Calculated properties

compound; space group; system; functional; remark; mean electron mass [m_e]; experiment
InAlO₃; P6₃/mmc; -1% biaxial strain parallel to (101̄0); GGA-PBE; -; 0.27; -
BAlP2; R3m; -; GGA-PBEsol; -; 0.32; -
cubic STO; Pm3̄m; ε_[110] = +1.2%, uniaxial; GGA-PBEsol; -; 0.54; SrTiO3 (Pm-3m): electron mass = 1.8 mₑ (roughly, a density-of-states mass, at light doping, below 9 K, from the electronic specific heat, on Nb-doped single crystals)
SbScO₃; P4mm; -; r²SCAN; -; 0.31; -
Y₂HfGeO₇; Cm; -; GGA-PBE; -; 0.57; -
hafnium germanate; P4̄2₁m; -; r²SCAN; -; 0.49; -
yttrium orthoaluminate; Imma; +1.5% [001] uniaxial strain, lateral dimensions fixed; LAK; -; 0.83; -
In3AlP2As2; Cm; -; r²SCAN; -; 0.08; -
La₃Ge₂N₃O₄; I4̄m2; -; GGA-PBEsol; doubtful: the result may have an error that comes from the set-up or the analysis; 0.48; -
MgZn₃SnO₆; R3m; ε_[11̄00] = +1%, uniaxial; GGA-PBE; doubtful: the gap is so narrow that the bands may be inverted; 0.13; -
24R-zinc sulphide; -; -; GGA-PBE; -; 0.17; ZnS (phase not stated): electron mass = 0.28 m_e (300 K)
Ba3AlAs3; Cmce; +3% biaxial strain in the (001) plane; GGA-PBEsol; -; 0.64; -